First-principles data

Task: estimate the MACE-MPA-0 (machine-learned potential) result for HgAg2SiS3Se (space group Cm, No. 8).
Answer: B0 47 GPa

Task: estimate the r2SCAN meta-GGA result for LaMg2Sr (space group Fm-3m, No. 225).
Answer: volume per atom 33.9 A^3/atom

Task: estimate the DFT-LDA result for HfS2Br2 (space group C2/m, No. 12) (+3% (001) biaxial strain).
Answer: calculated Eg 1.43 eV

In experiments on Ta (P-421m), the volume is 18.34 Å³/atom (diffraction).
Task: estimate the r2SCAN meta-GGA result for face-centered cubic Ta.
Answer: volume per atom 18.7 A^3/atom

Q: What does r2SCAN meta-GGA give for WV2CrN4 (space group Cmmm)?
A: The heat of formation is -0.80 eV per atom.

Task: estimate the HSE06 hybrid DFT result for Ti6C3S2 (space group C2/m, No. 12) (-1% (100) biaxial strain).
Answer: density of states within about 0.4 eV of the Fermi energy 0.359 states/eV per atom, E_strain 2.546 meV per atom and direction-averaged in-plane stress σip (positive for tension) -3.193 GPa

Task: estimate the DFT (PBEsol) result for B6As5Sb (space group Pm, No. 6).
Answer: B0 133 GPa

Measurements on NdTe3 (Cmcm) find a = 4.347, b = 25.851, c = 4.363 Å (diffraction, on the paper's own axes).
Task: estimate the rev-vdW-DF2 result for NdTe3 (space group Cmcm).
Answer: a-axis length 4.382 angstrom, b-axis length 25.85 angstrom, lattice parameter c 4.368 angstrom, ρ 7.074 g cm⁻³ and average nearest-neighbor distance 3.153 angstrom

Task: estimate the r2SCAN+rVV10 result for NbZr2HfTe8 (space group C2/m, No. 12).
Answer: a-axis length 27.96 angstrom, b-axis length 3.902 angstrom, lattice parameter c 6.763 angstrom, ρ 6.840 g cm⁻³, average nearest-neighbor distance 2.867 angstrom and β (conventional cell) 104.0 degrees

Task: estimate the HSE06+D3 result for C6H6INO (space group P2_1, No. 4) (at 1 GPa).
Answer: distance from C to its farthest first-shell neighbor 1.500 angstrom and volumetric strain -7.498 %

Task: estimate the HSE06 hybrid DFT result for RuCo4Cu3 (space group Cm, No. 8) (fixed Rh3Co4Ru cell).
Answer: calculated Eg 0.00 eV

Task: estimate the HSE06 hybrid DFT result for GaCdSiN3 (space group Cc, No. 9).
Answer: calculated Eg 2.93 eV

Task: estimate the DFT (PBEsol) result for CoNiMo2 (space group P4/mmm, No. 123) (fixed Mo2RhCo cell).
Answer: B0 200 GPa

Q: What does r2SCAN meta-GGA give for Sn3Zn3TaZr2Mg3 (space group P-1, No. 2) (ordered, space group P-1, 56% unlike pairs)?
A: The calculated Eg is 0.00 eV.

Q: What does DFT (PBEsol) give for Rb2AgTlF6 (space group C2/m) (remark: doubtful)?
A: The hole conductivity effective mass (directional harmonic mean) is 1.649 m0.

Task: estimate the r2SCAN meta-GGA result for a sheet of Mo2S2SeTe.
Answer: heat of formation -0.73 eV per atom

Measurements on C10H6Cl2N2S2 (P-1) at ambient pressure find a volume of 12.72 Å³/atom (153 K, diffraction).
Task: estimate the rVV10 result for C10H6Cl2N2S2 (space group P-1, No. 2) (at 2 GPa).
Answer: volume per atom 11.1 A^3/atom

Task: estimate the DD-RSH-CAM result for ULi6O6 (space group R-3m, No. 166) (uniaxial strain ε = +1% along [1-100]).
Answer: calculated smallest valence-to-conduction band gap at the same k-point 6.567 eV

Task: estimate the r2SCAN meta-GGA result for ZrAl3-type InPd3 (uniaxial strain ε = +1.5% along [001]).
Answer: E_strain 0.777 meV per atom and uniaxial stress (+ tensile, − compressive) 1.107 GPa

Task: estimate the r2SCAN+D3(BJ) result for ScSeCl (space group Pmmn) (remark: doubtful).
Answer: hole conductivity effective mass (directional harmonic mean) 0.568 m0

Task: estimate the AM05 result for PbSnRh6 (space group Cm, No. 8) (remark: doubtful: it includes the strain energy of another functional's geometry).
Answer: heat of formation -0.06 eV per atom

Experiment gives unstrained As2Se3 (amorphous) an optical gap of 1.8 eV (approximate).
Task: estimate the PBEsol+D3(BJ) result for As2Se3 (space group C2/m, No. 12) (uniaxial strain ε = -1% along [010]).
Answer: calculated Eg 0.49 eV

Task: estimate the OFR2 result for CuErO3 (space group R-3c, No. 167) (remark: not the ground state; doubtful: it includes the strain energy of another functional's geometry).
Answer: heat of formation -2.05 eV per atom

Q: What does DFT (PBEsol) give for Y3As2Bi (space group P-3m1, No. 164)?
A: The density of states within about 0.4 eV of the Fermi energy is 0.217 states/eV per atom.

Q: What does HSE06 hybrid DFT give for CuInBaTe2Se (space group Cmc2_1, No. 36)?
A: The calculated Eg is 0.29 eV.

Task: estimate the HSE06 hybrid DFT result for CdCaPH (space group P6_3mc, No. 186).
Answer: calculated smallest valence-to-conduction band gap at the same k-point 2.326 eV

Task: estimate the r2SCAN meta-GGA result for Ni2Pt3Co2 (space group I4mm, No. 107) (uniaxial strain ε = +1.2% along [110]) (remark: doubtful: the cells may be in different spin or electronic states, so their differences needn't come from the stated change).
Answer: density of states within about 0.2 eV of the Fermi energy 0.944 states/eV per atom, near-EF spin polarization -64.43 %, highest spin moment of any atom 2.196 μB, E_strain 2.133 meV per atom and uniaxial stress (+ tensile, − compressive) 1.386 GPa

Experimentally, TiNiO3 (R-3) has an ordered moment of 2.25 μB (powder, for Ni, neutron diffraction).
Task: estimate the PBEsol+U result for ilmenite TiNiO3 (ordered, space group R-3, 25% unlike pairs).
Answer: highest spin moment of any atom 1.701 μB

Task: estimate the SevenNet-l3i5 (machine-learned potential) result for Cs2CaZn2S4 (space group C2/m) (+2% uniaxial strain along [010]).
Answer: volume per atom 28.0 A^3/atom

Task: estimate the r2SCAN meta-GGA result for InBO3 (space group R-3c, No. 167) (fixed FeBO3 cell).
Answer: conduction-band effective mass 0.52 m0

Q: What does PBEsol+D3 give for MgAg2GeS4 (space group I-42m, No. 121)?
A: The heat of formation is -0.50 eV per atom.

Task: estimate the mBEEF result for HfScNO2 (space group I2_12_12_1, No. 24) (-1% (001) biaxial strain).
Answer: hole conductivity effective mass (directional harmonic mean) 0.954 m0